RPBE run on zinc-blende hafnium(IV) carbide [F-43m, #216] finished: calculated VBM–CBM gap = 0.35 eV
r²SCAN run on chromium(III) nitride [I4/mmm, #139], pressurized to 5 GPa finished: magnetic moment = 0.00 Bohr magnetons per atom
rev-vdW-DF2 run on ZnPbO2 [P4mm, #99] finished: ΔEf = -1.18 eV per atom
PW91 run on Ag3CuAu2Sn2 [Pm] finished: average DOS within approximately ±0.2 eV of the Fermi level = 0.272 states/eV per atom
GGA-PBEsol run on moissanite-6H (carborundum), input structure: variant 2 in space group P63mc finished: relative energy E_rel vs. the P63mc (form 1) polymorph = -0.28 meV atom⁻¹
PBEsol+D3(BJ) run on orthorhombic Sb2Se3 [Pnma] finished: calculated VBM–CBM gap = 0.82 eV; vs measured: band gap 1.2 eV (orthorhombic, 0 K, approximate)
HSE06@PBE run on baddeleyite-type hafnium(IV) oxide finished: calculated VBM–CBM gap = 5.78 eV; vs measured: band gap 6.0 eV (monoclinic, approximate)
GGA-PBE run on TaNbSi [P3m1] finished: ΔEf = -0.04 eV per atom
GGA-PBEsol run on scandium orthoaluminate [I4/mcm, #140], pressurized to 3 GPa finished: relative volume change = -1.408 %
SevenNet-0 (machine-learned potential) run on La2NiZnSb4 [P-4m2, #115], biaxial ε∥ = -0.8%, (110) plane finished: strain-induced change in total energy = 0.940 meV atom⁻¹, avg. in-plane stress (+ = tension) = -0.758 GPa
GGA-PBE run on wurtzite AlN [P63mc] finished: effective mass of electrons = 0.29 m0
GGA-PBEsol run on Ta2VAl9 [Fmmm, #69] finished: average DOS within approximately ±0.4 eV of the Fermi level = 0.241 states/eV per atom
GGA-PBE run on zinc-blende indium monophosphide [F-43m, #216] finished: effective mass of electrons = 0.03 m0; vs measured: electron mass 0.08 m_e (cubic)
GGA-PBE run on Pd4GeSi3 [Pm, #6] finished: ΔEf = -0.49 eV per atom
non-SCC DFTB (tight binding) run on alpha-quartz silicon(IV) oxide [P3121, #152], biaxial ε∥ = +1.5%, (0001) plane finished: strain-induced change in total energy = 1.294 meV atom⁻¹, avg. in-plane stress (+ = tension) = 1.082 GPa
WC run on hcp metallic silver [P63/mmc, #194], biaxial ε∥ = +2.4%, (10-10) plane finished: average DOS within approximately ±0.2 eV of the Fermi level = 0.288 states/eV per atom, average Fermi velocity = 13.27 10⁵ m/s
r²SCAN run on CaPbZr2O6 [Pmm2, #25], pressurized to 2.5 GPa finished: calculated VBM–CBM gap = 3.67 eV
EAM (force field) run on fcc elemental iron (remark: not the ground state) finished: atomic volume = 11.9 Å^3/atom; vs measured: volume 11.58 Å³/atom (diffraction)
GGA-PBE run on FeZnSSe [Cm, #8] finished: ΔEf = -0.42 eV per atom
GGA-PBE run on In4AsSb3 [P-4m2, #115], pressurized to 1 GPa (remark: without LO-TO splitting) finished: highest phonon wavenumber at q = 0 (without LO–TO splitting) = 189 cm^-1
GGA-PBEsol run on CuGa5Se8 [F-43m, #216] finished: calculated VBM–CBM gap = 0.00 eV
HSE06@PBE run on Ba2ZrSnO6 [P4/mmm], +2.4% biaxial strain in the (110) plane, other dimensions held finished: calculated smallest valence-to-conduction band gap at the same k-point = 4.850 eV; vs measured: unstrained BaZr0.5Sn0.5O3 (alloy, Pm-3m): band gap 4.2 eV (UV-vis diffuse reflectance at room temperature)
GGA-PBE run on InAl2BN4 [Pm] finished: effective mass of electrons = 0.27 m0
GW (G0W0@PBE) run on RbClF2 [R-3m, #166] finished: calculated VBM–CBM gap = 7.28 eV
GGA-PBE run on Ni3Cu [P-6m2] finished: average DOS within approximately ±0.2 eV of the Fermi level = 1.497 states/eV per atom, average Fermi velocity = 2.155 10⁵ m/s, spin polarisation near the Fermi level = -75.49 %, largest atomic spin magnetic moment = 0.670 μ_B
GGA-PBE run on IrNi3Si8 [R-3m, #166], biaxial ε∥ = +2.4%, (0001) plane finished: unit cell dimension a = 4.003 Å, c = 37.56 Å, volumetric mass density = 5.669 g/cm^3, mean nearest-neighbour (NN) spacing = 2.372 Å, shortest Ir–X distance (X in the first shell) = 2.457 Å, maximum distance from Ir to its first-shell neighbors = 2.460 Å
GGA-PBE run on MgV4Ge11 [P4mm, #99] finished: unit cell dimension a = 4.302 Å, c = 14.86 Å
WC run on MnFePd6 [P4/mmm, #123], using the MnFeNi6 cell parameters finished: magnetic moment = 0.98 Bohr magnetons per atom
SevenNet-0 (machine-learned potential) run on Sr2HfPbO6 [P4/mmm, #123] (remark: without LO-TO splitting) finished: highest phonon wavenumber at q = 0 (without LO–TO splitting) = 740 cm^-1
LDA (VWN) run on Nb2CN [P4/mmm, #123] finished: average DOS within approximately ±0.4 eV of the Fermi level = 0.430 states/eV per atom
HSE run on ZrCoP [F-43m, #216] finished: calculated VBM–CBM gap = 1.97 eV
GGA-PBEsol run on InGa3N4 [P-4m2, #115], biaxial ε∥ = +2.4%, (001) plane (remark: without LO-TO splitting) finished: highest phonon wavenumber at q = 0 (without LO–TO splitting) = 635 cm^-1